{"formula": "ordered W₀.₅Mo₀.₅Te₂", "sg": "P2₁/m, No. 11", "case": "under +4.5% shear between [010] and [001]", "xc": "PBE+D3(BJ)", "average nearest-neighbor distance [angstrom]": 2.728, "minimum distance from Mo to its nearest neighbors [angstrom]": 2.697, "first-shell Mo bond distance (max.) [angstrom]": 2.874}
{"formula": "FeSi-type OsSi", "sg": "P2₁3, No. 198", "xc": "PET-OMat-S (machine-learned potential)", "atomic volume [A^3/atom]": 14, "experiment": "volume = 13.22 Å³/atom (diffraction)"}
{"formula": "BiTe", "sg": "P-3m1", "case": "+1.5% shear strain between [0001] and [1-100]", "xc": "HSEsol", "remark": "doubtful: the step to a band edge, which was taken from another method's bands, may not hold here", "theoretical energy band gap [eV]": 0.0}
{"formula": "SnSi5Ge6", "sg": "P-4m2", "case": "+1.12% shear strain between [110] and [001]", "xc": "DFT (PBEsol)", "strain energy per atom [meV/atom]": 0.528, "shear stress τ [GPa]": 0.670}
{"formula": "cubic InP", "sg": "F-43m, No. 216", "case": "biaxially strained by +2% in the (001) plane", "xc": "DFT (PBEsol)", "atomic volume [A^3/atom]": 26, "experiment": "unstrained InP (F-43m): volume = 25.27 Å³/atom (diffraction)"}
{"formula": "SnWO₅", "sg": "Amm2, No. 38", "xc": "PET-OMat-S (machine-learned potential)", "remark": "without LO-TO splitting", "highest optical phonon frequency at Γ [1/cm]": 863}
{"formula": "ZnHgSTe", "sg": "R3m, No. 160", "case": "in the CdHgSTe lattice", "xc": "HSE06 hybrid DFT", "theoretical energy band gap [eV]": 0.3}
{"formula": "CaPb₃Se₂S₂", "sg": "P4/mmm, No. 123", "xc": "LAK", "theoretical energy band gap [eV]": 0.8}
{"formula": "TiNi2Au", "sg": "Fm-3m", "xc": "DFT (PBE)", "lowest ω_opt(Γ) (< 0 if imaginary) [1/cm]": 145.2}
{"formula": "AlBN₂", "sg": "Cm, No. 8", "case": "P = 12 GPa", "xc": "r2SCAN+rVV10", "theoretical lowest direct band-gap energy E_dir [eV]": 2.849}
{"formula": "Sr₂MgGe₂O₇", "sg": "P-42₁m, No. 113", "case": "uniaxially strained by -0.5% along [001]", "xc": "DFT (PBEsol)", "atomic volume [A^3/atom]": 15}
{"formula": "ordered NaCl₀.₆I₀.₄", "sg": "C2/m, No. 12", "xc": "HSE06@PBE", "theoretical lowest direct band-gap energy E_dir [eV]": 4.422}
{"formula": "Ga₂Al₄SbAs₅", "sg": "P3m1, No. 156", "xc": "r2SCAN meta-GGA", "average electron effective mass [m0]": 0.11}
{"formula": "Fe₂MnNi", "sg": "R-3m, No. 166", "xc": "DFT (PBEsol)", "remark": "doubtful", "crystal density [g/cc]": 9.075, "average nearest-neighbor distance [angstrom]": 2.428, "lattice parameter along the a axis [angstrom]": 2.434, "cell length c [angstrom]": 24.10, "average of the 12 shortest interatomic distances from the Mn site [angstrom]": 2.430}
{"formula": "FeNi₃", "sg": "Cmmm, No. 65", "xc": "DFT (PBEsol)", "electronic density of states near the Fermi level (within about 0.2 eV) [states/eV per atom]": 1.058, "spin polarization near the Fermi level [%]": -69.20, "largest single-site spin moment (m_max) [μB]": 2.632, "experiment": "FeNi3 (Cu3Au type, Pm-3m): ordered moment = 2.99 μB (for Fe, ordered state)"}
{"formula": "sinoite (Si₂N₂O)", "case": "biaxially strained by -3% in the (001) plane", "xc": "HSE06@PBE", "theoretical energy band gap [eV]": 7.0}
{"formula": "wurtzite HgTe", "sg": "P63mc", "case": "at 0.5 GPa", "xc": "r2SCAN meta-GGA", "atomic volume [A^3/atom]": 35, "experiment": "HgTe (F-43m) at ambient pressure: volume = 33.50 Å³/atom (diffraction)"}
{"formula": "Hf₄ZrC₂N₃", "sg": "Imm2, No. 44", "case": "biaxially strained by +1.5% in the (001) plane", "xc": "DFT (PBE)", "lattice parameter along the a axis [angstrom]": 3.301, "b lattice parameter [angstrom]": 4.656, "cell length c [angstrom]": 16.12, "crystal density [g/cc]": 11.68, "average nearest-neighbor distance [angstrom]": 2.287, "minimum distance from N to its nearest neighbors [angstrom]": 2.263}
{"formula": "ordered W₀.₅Mo₀.₅N", "sg": "Pmm2, No. 25", "case": "biaxially strained by +3% in the (001) plane", "xc": "PET-OMAD-S (machine-learned potential)", "lowest ω_opt(Γ) (< 0 if imaginary) [1/cm]": 129.8}
{"formula": "Ba2SrTi3O9", "sg": "Cmm2", "case": "-1.2% biaxial strain in the (010) plane", "xc": "DFT (PBEsol)", "first-shell O bond distance (max.) [angstrom]": 1.987, "strain component in the direction normal to (010) [%]": 0.702}
{"formula": "Sr₂Co₂O₅", "sg": "P4/mmm, No. 123", "case": "ferromagnetic (100) planes stacked antiferromagnetically", "xc": "DFT (PBE)", "electronic density of states near the Fermi level (within about 0.2 eV) [states/eV per atom]": 0.842, "spin polarization near the Fermi level [%]": 26.61, "largest single-site spin moment (m_max) [μB]": 2.209, "ΔE vs. the FM-initialized calculation [meV per Co atom]": 158.9, "experiment": "SrCoO2.5 (Ima2): ordered moment = 3.12 μB (for Co, give or take 0.13, the larger of two, on the octahedral site, at 10 K, by neutron diffraction, on a powder)"}
{"formula": "In₂Ga₃AlSb₆", "sg": "Pmm2, No. 25", "xc": "DFT (PBEsol)", "lattice parameter along the a axis [angstrom]": 4.422, "b lattice parameter [angstrom]": 13.29, "cell length c [angstrom]": 6.262, "crystal density [g/cc]": 5.397, "average nearest-neighbor distance [angstrom]": 2.686}
{"formula": "RhCu", "sg": "Pmma", "case": "-1.2% uniaxial strain along [010]", "xc": "MACE-MPA-0 (machine-learned potential)", "strain energy per atom [meV/atom]": 0.994, "σ_uniaxial (tensile > 0) [GPa]": -2.071}
{"formula": "Cd₄HgSe₂Te₃", "sg": "Imm2, No. 44", "case": "biaxially strained by +1% in the (100) plane", "xc": "DFT (PBE)", "strain energy per atom [meV/atom]": 1.308, "half-trace of the in-plane stress tensor (compression negative) [GPa]": 0.602}